First-principles data

Task: estimate the DFT (r2SCAN) result for hafnium vanadium germanide (HfVGe) [I4/mmm].
Answer: highest magnetic moment on any atom 1.12 μB, μ_0M 0.00 T, spin polarization ratio at the Fermi energy (absolute value) 0.00 % and energetic preference for ferromagnetism over the lowest-lying alternative ordering -32 meV per magnetic atom

Q: What does r²SCAN+rVV10 give for barium gallium carbide (Ba₁₁Ga₉C₆₀) [Amm2] (remark: the magnetic order is undecided)?
A: The highest magnetic moment on any atom is 0.06 μB, the μ_0M is 0.01 T and the spin polarization ratio at the Fermi energy (absolute value) is 1 %.

Task: estimate the r²SCAN+U result for PrBi8Fe7(BO3)16 [P1] (remark: 4f moments left out; the magnetic order is undecided).
Answer: highest magnetic moment on any atom 4.07 μB, μ_0M 0.07 T and energetic preference for ferromagnetism over the lowest-lying alternative ordering -7 meV per magnetic atom

Task: estimate the DFT (r2SCAN) result for intermetallic FeCoAl₂ [I4/mmm].
Answer: highest magnetic moment on any atom 1.96 μB, μ_0M 0.00 T and spin polarization ratio at the Fermi energy (absolute value) 0.00 %

Task: estimate the DFT (r2SCAN) result for scandium niobium fluoride (Sc₄Nb₄F₂₇) [P1̄] (remark: the magnetic order is undecided).
Answer: highest magnetic moment on any atom 0.76 μB, μ_0M 0.07 T and energetic preference for ferromagnetism over the lowest-lying alternative ordering -2 meV per magnetic atom

Task: estimate the DFT (r2SCAN) result for barium yttrium copper oxide (Ba₄Y₂Cu₇O₁₄) [Cmmm].
Answer: highest magnetic moment on any atom 0.50 μB, μ_0M 0.00 T, spin polarization ratio at the Fermi energy (absolute value) 47 % and energetic preference for ferromagnetism over the lowest-lying alternative ordering -55 meV per magnetic atom

Q: What does r²SCAN+rVV10 give for manganese tantalum sulfide (Mn₂Ta₃S₆) [C222₁] (remark: the magnetic order is undecided)?
A: The highest magnetic moment on any atom is 3.87 μB, the μ_0M is 0.00 T and the spin polarization ratio at the Fermi energy (absolute value) is 0.00 %.

Task: estimate the DFT (r2SCAN) result for lithium copper vanadate [Imma].
Answer: highest magnetic moment on any atom 0.67 μB, μ_0M 0.00 T and energetic preference for ferromagnetism over the lowest-lying alternative ordering -4 meV per magnetic atom
As measured, it has an ordered moment of 0.31 μB (for Cu, by neutron diffraction, on a single crystal) and a saturation moment per atom of 0.1643 μB (single crystal, in a saturating field, along c, 1.3 K, pulsed-field magnetisation).

Task: estimate the r²SCAN+rVV10 result for Ca₂NiO₃Br [P4/nmm] (remark: the magnetic order is undecided).
Answer: highest magnetic moment on any atom 0.84 μB, μ_0M 0.11 T, spin polarization ratio at the Fermi energy (absolute value) 100 % and energetic preference for ferromagnetism over the lowest-lying alternative ordering 0.0 meV per magnetic atom

Task: estimate the r²SCAN+U result for KNi2Al2SbSi2O12 [C2].
Answer: highest magnetic moment on any atom 1.70 μB, μ_0M 0.00 T and energetic preference for ferromagnetism over the lowest-lying alternative ordering -1 meV per magnetic atom

Task: estimate the DFT (r2SCAN) result for Zr₂₄AsO₄₇ [P1].
Answer: highest magnetic moment on any atom 0.30 μB, μ_0M 0.00 T and energetic preference for ferromagnetism over the lowest-lying alternative ordering -21 meV per magnetic atom

Q: What does hybrid DFT (HSE06) give for zinc nickel oxide (ZnNi₄O₈) [R3̄m]?
A: The highest magnetic moment on any atom is 1.70 μB, the μ_0M is 0.00 T and the energetic preference for ferromagnetism over the lowest-lying alternative ordering is -8 meV per magnetic atom.

Q: What does r²SCAN+U give for aluminum vanadium oxide (Al₂VO₄) [P4₁22]?
A: The highest magnetic moment on any atom is 2.13 μB, the μ_0M is 0.00 T and the energetic preference for ferromagnetism over the lowest-lying alternative ordering is -237 meV per magnetic atom.

Task: estimate the DFT (r2SCAN) result for Co3NiRh4Ga8 [Pm-3m].
Answer: highest magnetic moment on any atom 1.28 μB, μ_0M 0.05 T, spin polarization ratio at the Fermi energy (absolute value) 23 % and energetic preference for ferromagnetism over the lowest-lying alternative ordering -55 meV per magnetic atom

Task: estimate the DFT (r2SCAN) result for CeHf₂ON₃ [Pnma].
Answer: highest magnetic moment on any atom 0.83 μB, μ_0M 0.00 T and energetic preference for ferromagnetism over the lowest-lying alternative ordering -6 meV per magnetic atom

Task: estimate the r²SCAN+U result for CdNiFe₁₅Ge₇O₃₂ [Cm] (remark: the magnetic order is undecided).
Answer: highest magnetic moment on any atom 3.60 μB, μ_0M 0.00 T, spin polarization ratio at the Fermi energy (absolute value) 0.00 % and energetic preference for ferromagnetism over the lowest-lying alternative ordering -9 meV per magnetic atom

Q: What does DFT (r2SCAN) give for Ag7Nb8O24 [R3] (remark: the magnetic order is undecided)?
A: The highest magnetic moment on any atom is 0.10 μB, the μ_0M is 0.02 T and the energetic preference for ferromagnetism over the lowest-lying alternative ordering is 2 meV per magnetic atom.

Q: What does DFT (r2SCAN) give for Ba₂SrLaRu₂Ta₂O₁₂ [P4₂/nnm] (remark: the magnetic order is undecided)?
A: The highest magnetic moment on any atom is 0.32 μB, the μ_0M is 0.04 T, the spin polarization ratio at the Fermi energy (absolute value) is 100 % and the energetic preference for ferromagnetism over the lowest-lying alternative ordering is 2.5 meV per magnetic atom.

Q: What does DFT (r2SCAN) give for Fe16Co32Si15 [Im-3m]?
A: The highest magnetic moment on any atom is 3.07 μB, the μ_0M is 1.54 T, the spin polarization ratio at the Fermi energy (absolute value) is 99 % and the energetic preference for ferromagnetism over the lowest-lying alternative ordering is 138 meV per magnetic atom.

Q: What does DFT (r2SCAN) give for hafnium vanadium chromium carbide (Hf₂VCrC₃) [Cm]?
A: The highest magnetic moment on any atom is 1.44 μB, the μ_0M is 0.00 T, the spin polarization ratio at the Fermi energy (absolute value) is 0.00 % and the energetic preference for ferromagnetism over the lowest-lying alternative ordering is -8 meV per magnetic atom.

Task: estimate the DFT (r2SCAN) result for manganese iron nitride (MnFe₃N₄) [R3m].
Answer: highest magnetic moment on any atom 3.13 μB, μ_0M 0.00 T and spin polarization ratio at the Fermi energy (absolute value) 0.00 %

Task: estimate the r²SCAN+U result for CaFe₂(PO₄)₂(OH) [Pbam].
Answer: highest magnetic moment on any atom 3.99 μB, μ_0M 0.00 T and energetic preference for ferromagnetism over the lowest-lying alternative ordering -36 meV per magnetic atom

Q: What does r²SCAN+rVV10 give for lithium nickel zinc arsenide (Li₂NiZnAs₂) [P4̄m2]?
A: The highest magnetic moment on any atom is 0.55 μB, the μ_0M is 0.00 T, the spin polarization ratio at the Fermi energy (absolute value) is 0.00 % and the energetic preference for ferromagnetism over the lowest-lying alternative ordering is -10.2 meV per magnetic atom.

Task: estimate the DFT (r2SCAN) result for rubidium nickel nitride (RbNi₁₅N₃) [Cmmm] (remark: the magnetic order is undecided).
Answer: highest magnetic moment on any atom 0.84 μB, μ_0M 0.30 T, spin polarization ratio at the Fermi energy (absolute value) 66 % and energetic preference for ferromagnetism over the lowest-lying alternative ordering 0.0 meV per magnetic atom

Task: estimate the r²SCAN+U result for yttrium tungsten molybdenum oxide (YW₂MoO₈) [P2/c].
Answer: highest magnetic moment on any atom 1.70 μB, μ_0M 0.00 T and energetic preference for ferromagnetism over the lowest-lying alternative ordering -1 meV per magnetic atom

Q: What does DFT (r2SCAN) give for lanthanum monosilicide [Cmcm] (remark: the magnetic order is undecided)?
A: The highest magnetic moment on any atom is 0.07 μB, the μ_0M is 0.04 T and the spin polarization ratio at the Fermi energy (absolute value) is 18 %.

Task: estimate the DFT (r2SCAN) result for lanthanum silicide (La₃Si₄) [Immm] (remark: the magnetic order is undecided).
Answer: highest magnetic moment on any atom 0.10 μB, μ_0M 0.04 T and spin polarization ratio at the Fermi energy (absolute value) 23 %

Task: estimate the DFT (r2SCAN) result for intermetallic TiAg [P3̄m1].
Answer: highest magnetic moment on any atom 0.49 μB, μ_0M 0.00 T, spin polarization ratio at the Fermi energy (absolute value) 0.00 % and energetic preference for ferromagnetism over the lowest-lying alternative ordering -8 meV per magnetic atom

Q: What does DFT (r2SCAN) give for niobium chromium nitride (Nb₃Cr₃N) [Fd3̄m]?
A: The highest magnetic moment on any atom is 1.08 μB, the μ_0M is 0.08 T and the spin polarization ratio at the Fermi energy (absolute value) is 42 %.

Q: What does DFT (r2SCAN) give for intermetallic Co₁₆OsPt₁₅ [P4/mmm] (remark: the magnetic order is undecided)?
A: The highest magnetic moment on any atom is 2.21 μB, the μ_0M is 1.09 T, the spin polarization ratio at the Fermi energy (absolute value) is 60 % and the energetic preference for ferromagnetism over the lowest-lying alternative ordering is 1 meV per magnetic atom.

Q: What does DFT (r2SCAN) give for intermetallic Fe₆Sn₂₃ [Fm3̄m]?
A: The highest magnetic moment on any atom is 2.50 μB, the μ_0M is 0.00 T, the spin polarization ratio at the Fermi energy (absolute value) is 0.00 % and the energetic preference for ferromagnetism over the lowest-lying alternative ordering is -49 meV per magnetic atom.

Q: What does DFT (r2SCAN) give for manganese iron oxide (Mn₂FeO₅) [Cmcm]?
A: The highest magnetic moment on any atom is 3.72 μB, the μ_0M is 0.27 T, the spin polarization ratio at the Fermi energy (absolute value) is 100 % and the energetic preference for ferromagnetism over the lowest-lying alternative ordering is -87 meV per magnetic atom.